Computed values

tetragonal CuPt2Zn (space group I4/mmm, No. 139), Vac_Pt⁰ center, 32-atom supercell, referenced to the pure elements / DFT-HSE06 (remark: doubtful: it includes the strain energy of another functional's geometry) / E_form: 1.63 eV
Pb2SnSSe2 (space group Imm2), (100) surface, 6.3 Å film / DFT-r2SCAN / electron affinity χ: 4.18 eV
tetragonal In2Rh2Sn (space group P4/mbm, No. 127), (1 0 0) surface, 10.6 Å thick / DFT-PBEsol / DOS near E_F (about ±0.2 eV): 0.616 states/eV per atom
cubic AlIrMgRh (space group F-43m, No. 216), Ir_Rh⁰ center, 32-atom supercell, referenced to the pure elements / DFT-PBEsol / E_form: 0.35 eV
orthorhombic AsIrTe (space group Pca21, No. 29), (0 1 0) surface, 12.3 Å thick / DFT-PBEsol / calculated minimum direct band gap: 0.665 eV
Na2SrO2 (space group P-3m1), (11-20) surface, 5.6 Å film / r2SCAN+D3(BJ)-ATM / electron affinity χ: 1.62 eV
orthorhombic HfNZr2 (space group Cmc21, No. 36), Vac_Hf⁰ center, 32-atom supercell, referenced to the pure elements / r2SCAN+D3(BJ) (remark: doubtful: it includes the strain energy of another functional's geometry) / E_form: 4.28 eV
tetragonal IrNb (space group P4/mmm, No. 123), (1 0 1) surface, 6.9 Å thick / DFT-PBEsol (remark: doubtful: the cells may differ in a second way, such as a distortion that only some of them made, so their differences needn't come from the stated change) / vacuum work function: 4.77 eV
tetragonal Pd9TaY2 (space group P4/mmm, No. 123), Ta_Pd⁰ center (site 4 of 4), 24-atom simulation cell / DFT-r2SCAN / DOS near E_F (about ±0.4 eV): 0.422 states/eV per atom
cubic AsFeMn2 (space group F-43m, No. 216), (1 1 0) surface, 6.0 Å thick / DFT-r2SCAN / DOS near E_F (about ±0.2 eV): 0.566 states/eV per atom / spin polarisation in the vicinity of the Fermi level: 14.98 % / largest local spin magnetic moment μ_spin: 3.608 μB
Ru3CoAgAl5 (space group Cm), neutral Al vacancy (next to 2 Ag, 4 Al, 1 Co and 3 Ru), 30-atom cell, from the pure elements / r2SCAN+rVV10 (remark: doubtful: it includes the strain energy of another functional's geometry) / E_form: 1.97 eV
orthorhombic Co3Cu10Ni3 (space group Cmmm, No. 65) / DFT-r2SCAN (remark: doubtful) / DOS near E_F (about ±0.4 eV): 0.676 states/eV per atom
hexagonal AsCa2Cu2Sb (space group P-6m2, No. 187), Vac_As⁰ center, 24-atom supercell, referenced to the pure elements / DFT-HSE06 (remark: doubtful: it includes the strain energy of another functional's geometry) / E_form: 4.00 eV
RbCdSbBr6 (space group P312) / DFT-r2SCAN / bulk modulus K: 13 GPa
tetragonal AgB2CuF10 (space group P4, No. 75) / DFT-r2SCAN / spin polarisation in the vicinity of the Fermi level: -44.25 %
MgZr5ScSn (space group Amm2) / HISS / atomic volume: 22.6 Å³/atom
monoclinic Ga8Se5Te3 (space group Cm, No. 8), 2D sheet, 1-layer / HISS (remark: doubtful) / electron affinity χ: 3.61 eV
CoCuH6K2, film, in (11-20) orientation,, thickness ≈ 11 Å, indices referred to the ordered cell, Br substituted for the outermost H / DFT-PBEsol / electron affinity χ: 4.97 eV
monoclinic CGe6Si6Sn (space group Cm, No. 8) / DFT-r2SCAN / DOS near E_F (about ±0.4 eV): 0.068 states/eV per atom
HfZrS2Te2 (space group Cm), sheet, 1 layer / HISS / ionization energy: 5.55 eV
Hf2ZrSe2Te4 (space group P3m1), neutral Se-on-Zr antisite, 36-atom cell, from the pure elements / r2SCAN+D3(BJ) / E_form: 4.46 eV
monoclinic AlNbO7Sc2 (space group Cm, No. 8), (0 1 0) surface, 13.3 Å thick / DFT-PBEsol / electron affinity χ: 2.63 eV
Ti3C2As (space group P63/mmc), F substituting for C, 1 in 16 / DFT-HSE06 / DOS near E_F (about ±0.4 eV): 0.320 states/eV per atom
orthorhombic BiCa2CdSb (space group Cmc21, No. 36), Sb_Cd⁰ center, 30-atom supercell, referenced to the pure elements / GAM (remark: doubtful: it includes the strain energy of another functional's geometry) / E_form: 1.14 eV
tetragonal InRh5Ta4 (space group P4/mmm, No. 123), (1 1 0) surface, 4.1 Å thick / DFT-PBEsol / vacuum work function: 4.35 eV
orthorhombic MnPRh (space group Pnma, No. 62) / DFT-r2SCAN / magnetic moment: 1.10 Bohr magnetons per atom [measured: MnPRh (P-62m): saturation moment per atom 1 μB (4.2 K, magnetization)]
Li2TeF6 (space group P-31m) / TASK (remark: doubtful) / electron effective mass m*: 2.04 m_e
orthorhombic IrRh3 (space group Pmmm, No. 47), (1 1 0) surface, 10.9 Å thick / SOGGA / vacuum work function: 5.32 eV
monoclinic Al6Ru5 (space group C2/m, No. 12), Zn_Al center (13-fold site), substitution level 1/18 / DFT-r2SCAN / energy of substitution: 1.55 eV
trigonal MgMn2O8 (space group P-3m1, No. 164), 2D sheet, thickness of 3 layers / PET-OMat-S+D3(BJ) (machine-learned potential) / energy of cleavage: 0.21 J m⁻²
orthorhombic Ag2CoSc6 (space group Amm2, No. 38) / BEEF-vdW / DOS near E_F (about ±0.4 eV): 1.480 states/eV per atom
tetragonal AuLaYZn (space group P4mm, No. 99), (1 1 0) surface, 10.2 Å thick / DFT-r2SCAN / calculated energy gap: 0.00 eV